| compound | symmetry | system | theory | remark | magnetic moment per atom [Bohr magnetons per atom] | lab value |
|---|---|---|---|---|---|---|
| MoIrCo3Ni3 | P-4m2 | - | HSE06 | - | 1.3 | - |
| Mn5Fe2Pt7 | P4/mmm | - | HSE06 | not the ground state | 2.2 | - |
| L10 PtMn | - | uniaxial [100] strain of +1.5% | HSE06 | - | 0.0 | - |
| SrCuCrS3 | P2_1/m | parallel (FM) spin order | WC | - | 0.5 | - |
| NdZnIn3 | I4mm | - | GGA-PBEsol | - | 0.7 | - |
| vanadium(IV) oxide | Cmcm | - | GGA-PBEsol | - | 0.3 | - |
| Zr2Fe2GeSb | I-42d | AFM stacking of FM (001) layers | LDA | - | 0.0 | - |
| Rh2CoPtAl4 | R-3m | ε_biax = -1% in the (0001) plane | HSE06 | - | 0.2 | - |
| manganese(II) molybdate | C2/c | - | rVV10 | not the ground state | 0.8 | - |
| Na2OsCl6 | R-3 | - | optPBE-vdW | - | 0.2 | - |
| Co2NiIr2Al5 | P1 | Cm configuration | r2SCAN+rVV10 | - | 0.2 | - |
| FeCoRuGe | P3m1 | P3m1 chemical order, 67% hetero-pairs | LDA | - | 1.1 | FeCoRuGe (F-43m): saturation moment per atom 1.25 μB (5 K, isothermal magnetisation) |
| Ti3GeO | Pm-3m | in the Ti3PbO lattice | LDA | - | 0.2 | - |
| Nb2IrCo | R-3m | - | r²SCAN | - | 0.0 | - |
| La3Cr2N6 | I4/mmm | FM state | MS-PBEl | - | 0.2 | - |
| Fe13Ge3 | Pm-3m | +1.5% biaxial strain in the (001) plane | HSE06 | - | 2.2 | - |